Calculated properties

- LiAuS [#70]: PET-OMat-S+D3(BJ) (machine-learned potential) cell volume per atom 18.0 Å3/atom; vs measured: volume 18.69 Å³/atom (153 K, diffraction)
- Nb2CN [Imm2]: PBE cell volume per atom 11.2 Å3/atom
- In2Al3N5 [R3m], +1% biaxial strain in the (0001) plane: PET-MAD-S 1.6+D3(BJ) (machine-learned potential) cell volume per atom 12.5 Å3/atom
- wurtzite BP, (0001)-plane biaxial strain: -1%: SCAN orientationally averaged effective hole mass (harmonic average) 0.358 m₀, strain energy 3.772 meV/atom, average in-plane normal stress (+ tensile, − compressive) -5.218 GPa
- ordered WGe0.5Si0.5O4 [#35]: PBEsol theoretical VBM–CBM gap 0.00 eV
- ordered FeS0.5Te0.5, ultrathin sheet, in-plane uniaxial ε = +4.8%, ⊥ shortest lattice translation, other dimensions kept constant: PBEsol (remark: doubtful) WF 4.38 eV
- tetragonal HfO2, (001)-plane biaxial strain: +2%: optB88-vdW strain energy 15.44 meV/atom, average in-plane normal stress (+ tensile, − compressive) 10.99 GPa
- PbO, ultrathin sheet: WC electron affinity 2.06 eV
- BaCoSO [#63], spins antiparallel between neighbouring (100) planes: PBE (remark: doubtful: it includes the strain energy of another functional's geometry) energy difference ΔE relative to the calculation started from ferromagnetic (FM) order 12.58 meV per Co atom
- Os2FeO6 [#14]: r2SCAN largest atomic spin magnetic moment 4.020 μB
- K3NaCrCl6 [#166]: LAK theoretical VBM–CBM gap 0.00 eV
- ScAl3C3 [P63/mmc]: r2SCAN E_form -0.56 eV atom⁻¹
- Na4SiO4 [#2], -3% uniaxial strain parallel to [010]: PET-OMat-S (machine-learned potential) strain energy 3.366 meV/atom, tension-positive uniaxial stress -2.713 GPa
- BaPb7Zn4S12 [Pm]: PBEsol CBM effective mass 0.31 m₀
- ordered Cd0.6Hg0.4Te [#160]: PBE E_form -0.34 eV atom⁻¹
- GeZrO3 [#221]: PBEsol theoretical lowest direct band-gap energy E_dir 1.796 eV
- Cu3Au-type TaIr3: PBEsol (remark: without LO-TO splitting) highest phonon wavenumber at q = 0 (without LO–TO splitting) 178 cm-1
- L12 Ni3Mn [Pm-3m]: PW91 cell volume per atom 11.3 Å3/atom; vs measured: volume 11.60 Å³/atom (diffraction)
- HfTe2 [#164]: LDA (remark: doubtful: it includes the strain energy of another functional's geometry) E_form -0.82 eV atom⁻¹
- BaFeCrF7 [#15]: r2SCAN largest atomic spin magnetic moment 3.690 μB
- ZrPtS4, ultrathin sheet, +1.6% uniaxial strain along the shortest lattice vector: HSE06 theoretical VBM–CBM gap 1.61 eV
- rocksalt ZnO [#225]: GW (G0W0@PBE) theoretical lowest direct band-gap energy E_dir 2.951 eV; vs measured: ZnO (wurtzite, P63mc): band gap 3.35 eV (300 K, direct)
- In2Ga3Al3N8 [Cm]: SevenNet-0 (machine-learned potential) E_form -0.65 eV atom⁻¹
- Fe3RhN [#221], (111)-plane biaxial strain: -1.6%: r2SCAN net magnetic moment μ 1.93 Bohr magnetons per atom; vs measured: unstrained Fe3RhN (Pm-3m): net moment 1.66 μB/atom (from the saturation magnetisation)
- In [#141]: PBEsol electronic density of states near the Fermi level (within about 0.2 eV) 0.532 states/eV per atom, mean magnitude of the group velocity on the Fermi surface 13.12 10⁵ m/s
- MoTe2, ultrathin sheet, +0.8% in-plane uniaxial strain perpendicular to the shortest lattice vector: PBEsol CBM effective mass 0.55 m₀
- cubic perovskite CaHfO3 [#221], at a pressure of 8 GPa: WC CBM effective mass 0.48 m₀
- ordered Cd0.5Zn0.5S0.5Se0.5 [#156], (0001)-plane biaxial strain: +1%: PBE cell volume per atom 25.2 Å3/atom
- GaAl2Sb2As [#44]: MACE-MPA-0 (machine-learned potential) bulk modulus K 54 GPa
- Tl3SbS3 [#160], +0.75% uniaxial strain parallel to [11-20]: r2SCAN (remark: without LO-TO splitting) highest phonon wavenumber at q = 0 (without LO–TO splitting) 323 cm-1; vs measured: unstrained Tl3SbS3 (R3m): highest zone-centre phonon 326 cm⁻¹ (powder, 77 K, infrared absorption)
- GeSi4C5 [I-4m2]: PET-OMat-S (machine-learned potential) cell volume per atom 10.8 Å3/atom
- W2TeO9 [#65], -3.6% uniaxial strain parallel to [100]: PBE (remark: doubtful) orientationally averaged effective hole mass (harmonic average) 1.708 m₀, strain energy 22.45 meV/atom